DFT results

[DFT (LDA)] W3MoS8 in Imm2: calculated band gap Eg = 0.8 eV [experiment: Mo0.25W0.75S2 (alloy, P63/mmc): band gap = 2.27 eV (1 layer, 300 K, scanning tunnelling spectroscopy)]
[DFT (PBE)] RuCo2NiSi8 in P2/m, #10: density of states N(E) averaged over approximately EF ± 0.4 eV = 0.360 states/eV per atom
[SevenNet-0 (machine-learned potential)] InScSi2O7 in C2: E_form = -2.7 eV per atom
[DFT (PBEsol)] FeCoPtNi in Pmmm, -1% uniaxial strain along [010]: calculated band gap Eg = 0.0 eV